DFT results

formula & space group & case & method & V/N [Å³/atom] & measured \\
\hline
trigonal barium magnesium tantalate (Ba$_3$MgTa$_2$O$_9$) & #164 & 3 GPa & PET-OMAD-S (machine-learned potential) & 13.3 & Ba3MgTa2O9 (P-3m1) at ambient pressure: volume = 13.65 Å³/atom (diffraction) \\
orthorhombic Ta$_4$W$_3$Ru & #47 & - & r2SCAN meta-GGA & 16.6 & - \\